Crystal & Symmetry & Case & Method & Remark & Result & experimental value \\
\hline
Hg2CdTe3 & C2 & neutral cadmium-on-mercury antisite defect (Cd(Hg)), -1.2% biaxial strain in the (001) plane of the ordered structure, 24-atom supercell & HSE06@PBE & - & calculated width of the largest electronic gap close to E_F 1.042 eV; calculated HOMO-LUMO gap 1.042 eV & - \\
Sb2SSeTe & R3m & P substituting for S, under -1.5% of biaxial strain in the (0001) plane, 1 in 7 & PBE+D3(BJ) & - & calculated width of the largest electronic gap close to E_F 0.329 eV; calculated HOMO-LUMO gap 0.000 eV & - \\
ordered YSc0.5Al0.5N2 & R-3m & nitrogen-site carbon (C(N)) (next to 3 Al and 3 Y), substituted fraction x = 1/16 & DFT (r2SCAN) & - & calculated width of the largest electronic gap close to E_F 0.326 eV; calculated HOMO-LUMO gap 0.326 eV & - \\
Hf2ZrS4Se2 & C2/m & - & PBE0@PBE & - & calculated width of the largest electronic gap close to E_F 2.063 eV; calculated HOMO-LUMO gap 2.063 eV & - \\
Li6O2ClBr & P4/mmm & Mg substituting for Li (site 2 of 3), 1 in 18 & PBE0 & - & calculated width of the largest electronic gap close to E_F 4.085 eV; calculated HOMO-LUMO gap 1.849 eV; total spin magnetic moment of the cell 1 μ_B; maximum site-projected spin moment 0.044 μ_B & - \\
GaAlB2N4 & Cm & In substituting for Ga, 1 in 4 & DFT (PBEsol) & - & calculated width of the largest electronic gap close to E_F 3.236 eV; calculated HOMO-LUMO gap 3.236 eV & - \\
ordered Sc0.5Al0.5N & R-3m & neutral aluminum-on-scandium antisite defect (Al(Sc)), cell size N_atoms = 28 & PBE0 & - & calculated width of the largest electronic gap close to E_F 3.044 eV; calculated HOMO-LUMO gap 3.044 eV & - \\
ordered Ge0.625Si0.375 & P3m1 & germanium-site aluminum (Al(Ge)) (site 2 of 5), substituted fraction x = 1/20 & DFT (r2SCAN) & - & calculated width of the largest electronic gap close to E_F 0.471 eV; calculated HOMO-LUMO gap 0.000 eV & - \\
rock-salt PbSe & Fm-3m & S substituting for Se, 1 in 16 & PBE0@PBE & - & calculated width of the largest electronic gap close to E_F 1.123 eV; calculated HOMO-LUMO gap 1.123 eV & undoped PbSe (Fm-3m): band gap = 0.27 eV (approximate) \\
Ga2AlN3 & Cm & Mg substituting for Al (site 2 of 2), 25% Mg & DFT (PBEsol) & - & calculated width of the largest electronic gap close to E_F 2.431 eV; calculated HOMO-LUMO gap 0.000 eV & Ga2AlN3 (alloy, P63mc): band gap = 4.09 eV (film, photoluminescence peak) \\
ZrSnSe4 & - & neutral vacant tin site (Va(Sn)) in a sheet, cell size N_atoms = 36 & hybrid DFT (HSE06) & - & calculated width of the largest electronic gap close to E_F 0.913 eV; calculated HOMO-LUMO gap 0.913 eV & - \\
ordered K0.5Rb0.5H & P4/mmm & potassium-site sodium (Na(K)), substituted fraction x = 1/8 & PBE0@PBE & - & calculated width of the largest electronic gap close to E_F 4.294 eV; calculated HOMO-LUMO gap 4.294 eV & - \\
Ge3Si3N8 & R-3m & neutral Ge-on-Si antisite (4-fold site), 28-atom cell & PW91 & - & calculated width of the largest electronic gap close to E_F 1.872 eV; calculated HOMO-LUMO gap 1.872 eV & - \\
GeSi2N4 & R3m & silicon-site aluminum (Al(Si)) (6-fold site), substituted fraction x = 1/8 & DFT (LDA) & - & calculated width of the largest electronic gap close to E_F 2.426 eV; calculated HOMO-LUMO gap 0.000 eV & - \\
cadmium iodide & - & iodine-site sulfur (S(I)) in a sheet, 7.14% S-doped, at an in-plane biaxial strain of +1% & hybrid DFT (HSE06) & - & calculated width of the largest electronic gap close to E_F 2.484 eV; calculated HOMO-LUMO gap 1.189 eV; total spin magnetic moment of the cell 1 μ_B; maximum site-projected spin moment 0.469 μ_B & - \\
ordered Mo0.5W0.5O3 & P4mm & tungsten-site tantalum (Ta(W)), substituted fraction x = 1/4 & DFT (PBEsol) & - & calculated width of the largest electronic gap close to E_F 0.481 eV; calculated HOMO-LUMO gap 0.000 eV & - \\
ordered Sn0.25Si0.75O2 & Cmmm & neutral vacant oxygen site (Va(O)) (next to 3 Si), cell size N_atoms = 24 & HSE06@PBE & - & calculated width of the largest electronic gap close to E_F 3.410 eV; calculated HOMO-LUMO gap 3.410 eV & - \\
Sr3P4 & Cc & - & DFT (PBE) & - & calculated width of the largest electronic gap close to E_F 0.932 eV; calculated HOMO-LUMO gap 0.932 eV & - \\
yttrium niobate & P2/c & - & PBE0@PBE & - & calculated width of the largest electronic gap close to E_F 6.148 eV; calculated HOMO-LUMO gap 6.148 eV & YNbO4 (C2/c): optical gap = 4.4 eV (luminescence excitation spectrum) \\
6H-SiC & P63mc & P substituting for C (site 3 of 3), 1 in 24 & GFN1-xTB (tight binding) & - & calculated width of the largest electronic gap close to E_F 1.148 eV; calculated HOMO-LUMO gap 0.000 eV & undoped SiC (6H, P63mc): band gap = 2.9 eV (298 K) \\
Al3P2As & P3m1 & neutral copper interstitial (Cu(i)), cell size N_atoms = 24 & DFT (r2SCAN) & doubtful & calculated width of the largest electronic gap close to E_F 1.346 eV & - \\
ordered Mg0.5Zn0.5O & P3m1 & neutral vacant zinc site (Va(Zn)) (site 1 of 3), cell size N_atoms = 36 & DFT (PBEsol) & doubtful: the moment doesn't fit the electron count, so bands are partly filled on this k-mesh & calculated width of the largest electronic gap close to E_F 1.722 eV; calculated HOMO-LUMO gap 0.000 eV & Mg0.5Zn0.5O (alloy): band gap = 4.5 eV (film, metastable solid solution) \\
K2As2SnS6 & P-3 & - & hybrid DFT (HSE06) & - & calculated width of the largest electronic gap close to E_F 1.875 eV; calculated HOMO-LUMO gap 1.875 eV & optical gap = 1.89 eV (at an unstated temperature, by diffuse reflectance, on a powder) \\
ordered Zn0.5Cd0.5CO3 & R-3 & neutral vacant oxygen site (Va(O)), cell size N_atoms = 40 & PBEsol+D3(BJ) & - & calculated width of the largest electronic gap close to E_F 2.884 eV; calculated HOMO-LUMO gap 2.884 eV & - \\